{"compound": "Ba3P14", "space_group": "#14", "method": "r²SCAN+rVV10", "crystallographic density D_x [g/cm^3]": 3.30, "E_compound − E_competing phases [meV per atom]": -7, "crystal binding energy relative to isolated atoms [eV atom⁻¹]": 3.94}
{"compound": "RbCa2As5", "space_group": "#36", "system": "H(i)", "method": "the study of a defect (r²SCAN+rVV10, against HSE06's band edges)", "defect formation energy at mid-gap under the most favorable growth conditions [eV]": 1.19}
{"compound": "LiInSi2O6", "space_group": "C2/c", "method": "DFT-r2SCAN", "volume per atom [Å^3/atom]": 11, "observed": "volume = 11.19 Å³/atom (diffraction)"}
{"compound": "Cu2Nb8O21", "space_group": "#12", "system": "Cu(i)", "method": "the study of a defect (r²SCAN, against HSE06's band edges, with one trapped carrier's self-interaction removed)", "defect formation energy at mid-gap under the most favorable growth conditions [eV]": 1.53, "energy to form the interstitial from its elemental reservoir at a mid-gap Fermi level [eV]": 1.53}
{"compound": "cubic Ta2N3", "method": "DFT-r2SCAN", "formation energy from the elements [eV atom⁻¹]": -1.2}
{"compound": "Co4Pt5", "space_group": "#139", "method": "DFT-r2SCAN", "largest atom-resolved magnetic moment [μB]": 2.16, "μ_0M_s [T]": 0.90, "abs((N_↑ − N_↓)/(N_↑ + N_↓)) at E_F [%]": 39, "energy of the lowest non-ferromagnetic order relative to the ferromagnetic state [meV per magnetic atom]": 22}
{"compound": "HfZr2Ge2", "space_group": "#127", "method": "r²SCAN+rVV10", "crystallographic density D_x [g/cm^3]": 8.81, "E_compound − E_competing phases [meV per atom]": -6, "crystal binding energy relative to isolated atoms [eV atom⁻¹]": 6.24, "Fermi-level density of states [per eV per atom]": 0.72}
{"compound": "Au9Si2O8(NO3)", "space_group": "#1", "system": "(01-1) surface plane", "method": "DFT-r2SCAN", "γ_surf [J/m²]": 0.2}
{"compound": "Zr5CrSb2", "space_group": "I4/mcm", "system": "(100) surface", "method": "DFT-r2SCAN", "work function φ [eV]": 4.0}
{"compound": "CaAuBi", "space_group": "#186", "method": "r²SCAN+rVV10", "crystallographic density D_x [g/cm^3]": 9.62, "E_compound − E_competing phases [meV per atom]": 38, "crystal binding energy relative to isolated atoms [eV atom⁻¹]": 3.61, "Fermi-level density of states [per eV per atom]": 0.05}
{"compound": "BGO (Bi4Ge3O12)", "method": "r²SCANh", "computed E_gap [eV]": 5.0, "observed": "band gap = 4.1 eV (eulytite, 298 K, approximate value)"}
{"compound": "Hf2MoO6", "space_group": "#2", "method": "r²SCAN+U", "remark": "the magnetic order is undecided", "magnetization M [μB/atom]": 0.2}
{"compound": "chalcopyrite-type ZnGeP2", "system": "(100) surface plane", "method": "r²SCAN+rVV10", "γ_surf [J/m²]": 1.1}
{"compound": "Cu8Ge3", "space_group": "#12", "system": "Zn(i)", "method": "DFT-r2SCAN", "remark": "for that concentration alone, with the framework broken", "binding energy of a single interstitial Zn atom [eV]": -0.25}
{"compound": "FeV2Se5", "space_group": "P-1", "method": "r²SCAN+rVV10", "crystallographic density D_x [g/cm^3]": 5.81, "E_compound − E_competing phases [meV per atom]": 46, "crystal binding energy relative to isolated atoms [eV atom⁻¹]": 4.26, "Fermi-level density of states [per eV per atom]": 0.33}
{"compound": "Sn5Se4", "space_group": "#14", "system": "compare: mixture", "method": "DFT-PBEsol", "PBEsol equilibrium volume [Å^3/atom]": 27.63, "E_form at the PBEsol level [eV atom⁻¹]": -0.295}
{"compound": "Ga2TeS", "space_group": "#187", "method": "r²SCAN+rVV10", "crystallographic density D_x [g/cm^3]": 4.82, "E_compound − E_competing phases [meV per atom]": 81, "crystal binding energy relative to isolated atoms [eV atom⁻¹]": 3.43}
{"compound": "Er2Rh3Ge", "space_group": "#166", "method": "DFT-r2SCAN", "crystallographic density D_x [g/cm^3]": 11.49, "E_compound − E_competing phases [meV per atom]": -12, "Fermi-level density of states [per eV per atom]": 0.52}
{"compound": "TbCrTeO6", "space_group": "#163", "system": "(10-12) surface plane", "method": "the study of adsorption in HSE06 (starting from r²SCAN's structures)", "adsorption energy E_ads of CO calculated with the HSE06 hybrid functional [eV]": -0.58}
{"compound": "LiYF4", "space_group": "I41/a", "method": "DFT-HSE06", "computed E_gap [eV]": 10.3, "observed": "band gap = 10.0 eV (scheelite)"}
{"compound": "Pb4Ti3TeO13", "space_group": "#160", "method": "r²SCANh", "formation energy from the elements [eV atom⁻¹]": -2.2}
{"compound": "NaAgSb2", "space_group": "P21/m", "method": "r²SCAN+rVV10", "volume per atom [Å^3/atom]": 26}
{"compound": "Na2Mg(CO3)2", "space_group": "R-3", "system": "(0001) surface", "method": "DFT-r2SCAN", "ionization potential (IP) [eV]": 5.0}
{"compound": "Ti8Si", "space_group": "#12", "method": "DFT-PBEsol", "crystallographic density D_x [g/cm^3]": 4.83, "E_compound − E_competing phases [meV per atom]": 93, "Fermi-level density of states [per eV per atom]": 0.73}